DFT results

Task: estimate the HSE06 result for B4 Hf1 V1 (space group Pbam).
Answer: calculated band gap 0.00 eV

Q: What does HSE06 give for Al1 Lu1 O6 Te1 (space group P312)?
A: The calculated band gap is 5.34 eV.

Task: estimate the HSE06 result for delafossite AgScO2 (space group R-3m).
Answer: calculated band gap 3.51 eV
As measured, it has an optical gap of 3.8 eV (powder, diffuse reflectance).

Task: estimate the HSE06 result for Mn2 S5 Sb2 (space group C2/m).
Answer: calculated band gap 0.87 eV

Task: estimate the r²SCAN result for Ba4 La1 O5 (space group I4).
Answer: calculated band gap 0.00 eV

Task: estimate the HSE06 result for LaBi2O3Cl3 (space group P4/nmm).
Answer: calculated band gap 3.36 eV

Task: estimate the G0W0 with spin-orbit coupling result for BeTe (beryllium telluride) (space group F-43m).
Answer: calculated band gap 2.96 eV
In experiments on BeTe (F-43m), the band gap is 2.8 eV (zinc blende, 300 K, indirect, optical reflection).

Q: What does HSE06 give for Be38 Hf1 Li4 Lu2 Pt9 (space group Imm2)?
A: The calculated band gap is 0.61 eV.

Task: estimate the r2SCAN+rVV10 result for Ba2AuSb (space group Fm-3m).
Answer: calculated band gap 0.87 eV

Task: estimate the HSE06 result for O4 Sb1 Sc1 (space group P21/c).
Answer: calculated band gap 4.09 eV

Task: estimate the G0W0 with spin-orbit coupling result for Ga1 O6 Rh2 Sc1 (space group R3).
Answer: calculated band gap 3.01 eV

Q: What does r²SCAN give for Re8RuOs (space group C2)?
A: The calculated band gap is 0.00 eV.